DFT results

- ZrTiBr8 (space group P2), on the lattice of HfZrBr8: rVV10 lowest optical phonon at the zone centre (negative if imaginary) 27.93 cm⁻¹
- GaB3As3Sb (space group P3m1): EV93 calculated band gap 0.30 eV
- K2SnSe3 (space group P-1), -1.5% biaxial strain in the (001) plane: DFT (PBEsol) (remark: without LO-TO splitting) highest zone-center phonon frequency 260 cm⁻¹
- Ca2 Mg1 S2 Te1 (space group C2/c): EV93 (remark: doubtful) mean electron effective mass 0.48 electron masses
- Mg3BN3 (space group P4/mmm): hybrid DFT (HSE06) calculated smallest direct gap 1.495 eV
- As1 Ti1 V1 (space group P4/nmm): DFT (PBEsol) elastic constant C33 237.4 GPa, elastic constant C44 68.42 GPa, Drude plasma energy (mean over directions) 3.061 eV, Drude plasma energy (in the basal plane) 3.430 eV, Drude plasma energy (along c) 2.141 eV, resistivity times mean free path, ρλ (mean over directions) 18.75 10⁻¹⁶ Ω m²
- Mo1 Nb1 S6 W1 (space group Cm): rVV10 density of states within about 0.4 eV of the Fermi level 0.342 states/eV per atom, energy of mixing from W2MoS6 and Nb2MoS6 in the Cm structure 0.979 meV/atom
- As1 Ni1 Te1 (space group P3m1): rVV10 density of states within about 0.2 eV of the Fermi level 0.450 states/eV per atom, mean Fermi velocity 6.827 10⁵ m/s
- PdAl (space group P213), +1% biaxial strain in the (001) plane: DFT (r2SCAN) lowest optical phonon at the zone centre (negative if imaginary) 126.1 cm⁻¹
- In2 O3 (space group P63/mmc), at 4 GPa: DFT (PBEsol) (remark: without LO-TO splitting) highest zone-center phonon frequency 621 cm⁻¹ [expt.: In2 O3 (Ia-3): highest zone-centre phonon = 636 cm⁻¹ (at 10 K, by Raman spectroscopy, on a single crystal)]
- rock-salt BaTe (space group Fm-3m): GW (G0W0 from PBE) calculated smallest direct gap 2.914 eV
- Au3 Nb1 Se3 Te1 (space group R3m): r²SCAN+D3(BJ)-ATM volume 27.9 Å³ per atom
- Hg1 Te5 Zn4 (space group R3m): DFT (PBEsol) formation energy -0.33 eV per atom
- Cd3 Cl4 Hg1 Tl4 (space group I-42m), +1.2% biaxial strain in the (001) plane: DFT (PBEsol) lowest optical phonon at the zone centre (negative if imaginary) 10.91 cm⁻¹
- Pb3CdS4 (space group R-3m): DFT (r2SCAN) lowest optical phonon at the zone centre (negative if imaginary) 37.76 cm⁻¹
- As1 Rb1 Zn1 (space group P-6m2): vdW-DF3-opt2 formation energy -0.49 eV per atom